Simulation summary

Ca$_{2}$Ni$_{3}$CuSnSi [P3m1] was studied in DFT-PBEsol, where its elastic stiffness constant C$_{33}$ equals 91.78 GPa, its elastic stiffness constant C$_{44}$ equals 20.80 GPa, its VRH Poisson's ratio equals 0.277, its polycrystalline longitudinal sound velocity equals 4.758 km s⁻¹, its isotropic aggregate V$_{S}$ equals 2.643 km s⁻¹ and its Debye temperature from elastic wave velocities equals 333.4 K.

Within DFT-r2SCAN, ZrCd3 [Pm-3m] is found to have a ρ of 8.394 g/cc, an average nearest-neighbor distance of 3.106 Å, a lattice parameter a of 4.393 Å and a ⟨d$_{NN}$⟩ (Zr site, 12-fold coordination) of 3.106 Å.

Within rigid-ion Morse (force field), akimotoite (MgSiO$_{3}$) [R$\bar{3}$] ((11$\bar{2}$0)-plane biaxial strain: +3%) is found to have an average volume per atom of 9.6 Å^3/atom. As measured, unstrained MgSiO3 (R-3) has a volume of 8.75 Å³/atom (diffraction).

Within rev-vdW-DF2, AgAuI$_{4}$ [C2/m] is found to have a ΔH$_{f}$ of -0.34 eV/atom.

CoPt$_{2}$Ni$_{3}$GeSi$_{5}$ [Pmm2] was studied in DFT-r2SCAN, where its average DOS within approximately ±0.4 eV of the Fermi level equals 0.269 states/eV per atom.

Within HSE06+BSE, Sr$_{4}$TaVN$_{2}$O$_{6}$ [Amm2] is found to have an E$_{b}$^exc of the direct-exciton ground state of 0.525 eV and an energy of the lowest optically active exciton of 1.916 eV.

C$_{10}$H$_{20}$MgO$_{12}$ [P$\bar{1}$] (under 1.5 GPa pressure) was studied in PET-OMat-S+D3(BJ) (machine-learned potential) (remark: without LO-TO splitting), where its highest-frequency Γ mode without LO–TO splitting equals 3515 1/cm.

Mg$_{3}$Ag$_{4}$Al [I4/mmm] was studied in DFT-HSE06, where its calculated bandgap energy equals 0.00 eV.

β-CuCNS [R3m] (uniaxial strain ε = +0.8% along [11$\bar{2}$0]) was studied in DFT-PBEsol, where its average volume per atom equals 16.7 Å^3/atom. Experiment gives unstrained CuCNS (Pbca) a volume of 16.53 Å³/atom (diffraction).

Within DFT-PBEsol, NaHgSe [C2/m] (uniaxial strain ∥ [001]: +2%, transverse dimensions constant) is found to have a calculated minimum direct energy gap of 1.216 eV.

SrCo2O3 [Cmmm] was studied in DFT-r2SCAN (remark: doubtful), where its total magnetic moment per atom equals 0.46 μ_B/atom.

InGaAlSb$_{3}$ [Cm] (uniaxial strain ε = +1.5% along [001]) was studied in DFT-HSE06, where its distance from Sb to its farthest first-shell neighbor equals 2.837 Å and its average strain perpendicular to the loading direction equals -0.464 %.